Simulation summary

When unstrained HfSiO4 (I41/amd) is measured, the volume is 10.73 Å³/atom (diffraction). AM05 gives HfSiO4 in F-43m (-2.4% uniaxial strain along [110]) a volume of 23 Å³ per atom.

PET-OMat-S (machine-learned potential) predicts that Co4Fe4Ga4NbTa3 in P-43m, no. 215 (-1.5% biaxial strain in the (111) plane) has a volume of 13 Å³ per atom.